B2 KCl (Pm-3m) was studied in Boltzmann equation in r2SCAN+rVV10, where its mean lattice thermal conductivity in r2SCAN with dispersion forces at 300 K equals 2.59 W/(m K). In experiments on KCl (Fm-3m), the thermal conductivity is 6.5 W/(m K).
Within Boltzmann equation in r2SCAN+rVV10, ordered Rb0.5K0.5Te (P63/mmc, No. 194) (temperature: 300) is found to have a mean lattice thermal conductivity in r2SCAN with dispersion forces at 300 K of 0.57 W/(m K).
Within Boltzmann equation in r2SCAN+rVV10, TiCu2Cs2Te4 (C222, No. 21) (temperature: 300) is found to have a mean lattice thermal conductivity in r2SCAN with dispersion forces at 300 K of 1.35 W/(m K).
Ba4OBr6 (P63mc) (temperature: 300) was studied in Boltzmann equation in r2SCAN+rVV10, where its mean lattice thermal conductivity in r2SCAN with dispersion forces at 300 K equals 0.72 W/(m K), its lattice thermal conductivity in its worst direction at 300 K by the Boltzmann equation in r2SCAN equals 0.69 W/(m K), its ratio of the best direction's lattice thermal conductivity to the worst's at 300 K by the Boltzmann equation in r2SCAN equals 1.06, its mean width of the phonons, as a share of their frequency, at 300 K by the Boltzmann equation in r2SCAN equals 2.7 % and its share of the lattice thermal conductivity that is tunnelling between modes at 300 K by the Boltzmann equation in r2SCAN equals 23 %.
Within Boltzmann equation in r2SCAN+rVV10, YRbTe2 (P63/mmc, No. 194) is found to have a mean lattice thermal conductivity in r2SCAN with dispersion forces at 300 K of 2.72 W/(m K).
orthorhombic BaBr2 (temperature: 300) was studied in Boltzmann equation in r2SCAN+rVV10, where its mean lattice thermal conductivity in r2SCAN with dispersion forces at 300 K equals 0.64 W/(m K), its lattice thermal conductivity in its worst direction at 300 K by the Boltzmann equation in r2SCAN equals 0.61 W/(m K), its ratio of the best direction's lattice thermal conductivity to the worst's at 300 K by the Boltzmann equation in r2SCAN equals 1.09, its mean width of the phonons, as a share of their frequency, at 300 K by the Boltzmann equation in r2SCAN equals 4.5 % and its share of the lattice thermal conductivity that is tunnelling between modes at 300 K by the Boltzmann equation in r2SCAN equals 25 %.
wurtzite-derived Mg2PN3 (temperature: 300) was studied in Boltzmann equation in r2SCAN+rVV10, where its mean lattice thermal conductivity in r2SCAN with dispersion forces at 300 K equals 27.1 W/(m K), its lattice thermal conductivity in its worst direction at 300 K by the Boltzmann equation in r2SCAN equals 21.84 W/(m K), its ratio of the best direction's lattice thermal conductivity to the worst's at 300 K by the Boltzmann equation in r2SCAN equals 1.40, its mean width of the phonons, as a share of their frequency, at 300 K by the Boltzmann equation in r2SCAN equals 0.9 % and its share of the lattice thermal conductivity that is tunnelling between modes at 300 K by the Boltzmann equation in r2SCAN equals 1 %.
Within Boltzmann equation in r2SCAN+rVV10, Bi2Te3 (C2/m, No. 12) (temperature: 300) is found to have a mean lattice thermal conductivity in r2SCAN with dispersion forces at 300 K of 1.15 W/(m K). Experimentally, Bi2Te3 (R-3m) has a thermal conductivity of 1.7 W/(m K) (300 K).